InB2N3 in P63/m, at 1 GPa
functional: vdW-DF2
computed smallest direct gap: 2.407 eV

Lu2S3 in Pnma, -2% uniaxial strain along [001]
functional: TM
computed smallest direct gap: 0.694 eV

Cs$_2$SCl$_2$Br$_4$ in I4/mmm, tetragonal
functional: DD-r2SCANH
computed smallest direct gap: 3.881 eV

KAuH$_2$S$_2$ in Pm, monoclinic
functional: PBEsol
computed smallest direct gap: 1.226 eV

C4H8N10O8 in P-1, -3% biaxial strain in the (001) plane
functional: r2SCAN+D3(BJ)
computed smallest direct gap: 2.944 eV

CH$_8$N$_4$O$_4$Te in P$\bar{1}$, triclinic, +2% biaxial strain in the (100) plane
functional: r2SCAN+D3(BJ)
computed smallest direct gap: 3.427 eV

C$_{26}$H$_{18}$Se$_2$ in P$\bar{1}$, triclinic, at 1 GPa
functional: DD-PBE0
computed smallest direct gap: 3.406 eV

hafnium oxide in Pbcn, orthorhombic, -0.75% uniaxial strain along [001]
functional: evGW@r2SCAN
computed smallest direct gap: 7.385 eV
expt.: unstrained HfO2 (phase not stated): smallest direct gap 5.9 eV

Sr$_3$Bi$_2$Se$_4$Te$_2$ in R$\bar{3}$m, rhombohedral
functional: rev-vdW-DF2
computed smallest direct gap: 0.767 eV

Cu$_2$AlInO$_4$ in R$\bar{3}$m, rhombohedral, on the lattice of Cu2InGaO4
functional: CAM-B3LYP
computed smallest direct gap: 6.230 eV

calcium hydride fluoride in P4/nmm, tetragonal
functional: HSE06
computed smallest direct gap: 3.827 eV

tetragonal beta-bismuth oxide, -0.5% biaxial strain in the (001) plane
functional: HSE06
computed smallest direct gap: 2.629 eV
expt.: unstrained Bi2O3 (β, tetragonal, P-421c): band gap 2.58 eV

wolframite indium tantalate, -3% uniaxial strain along [100]
functional: LDA (VWN)
computed smallest direct gap: 3.800 eV

Ba3ZrTi2O9 in Amm2, at 3 GPa
functional: HSE06
computed smallest direct gap: 3.663 eV

Mn$_2$HfTeO$_8$ in Cmmm, orthorhombic, spins alternating (001) planes
functional: r²SCAN
computed smallest direct gap: 0.995 eV

sodium tetrathiotantalate in I$\bar{4}$2m, tetragonal
functional: SCAN+rVV10
computed smallest direct gap: 3.357 eV

arsenic triselenide in C2/m, monoclinic, at 1.5 GPa
functional: MS-B86bl
computed smallest direct gap: 0.699 eV
expt.: As2Se3 (phase not stated) at ambient pressure: smallest direct gap 2.0 eV (single crystal, 300 K, optical absorption)

Zn$_3$InBiSe$_6$ in R3, rhombohedral, on the lattice of Zn3TlInSe6
functional: B3PW91
computed smallest direct gap: 2.861 eV

Rb$_4$Te$_3$Se in Pm, monoclinic, -3% biaxial strain in the (001) plane
functional: HSE06
computed smallest direct gap: 1.612 eV
hole mass (harmonic mean over directions): 0.631 m_e
energy relative to the unstrained cell: 5.421 meV/atom
mean in-plane stress, positive in tension: -0.772 GPa

Ba$_6$MoWO$_{12}$ in R$\bar{3}$, rhombohedral, +2% biaxial strain in the (10-10) plane
functional: DD-PBE0
computed smallest direct gap: 4.603 eV

Ba$_2$ZrSnS$_6$ in Pmn2$_1$, orthorhombic
functional: r²SCAN
computed smallest direct gap: 1.585 eV

C$_5$FeSe$_5$ in C2/c, monoclinic
functional: r²SCAN
computed smallest direct gap: 1.878 eV

hexagonal lithium peroxide, -4.5% biaxial strain in the (10-10) plane
functional: HSE06
computed smallest direct gap: 4.944 eV
energy relative to the unstrained cell: 21.87 meV/atom
mean in-plane stress, positive in tension: -10.12 GPa
expt.: unstrained LiO (P63/mmc): optical gap 3.0 eV (powder, 295 K, UV/Vis diffuse reflectance)

PbHf$_2$ZrO$_7$ in P2$_1$/m, monoclinic
functional: sX-LDA
computed smallest direct gap: 4.250 eV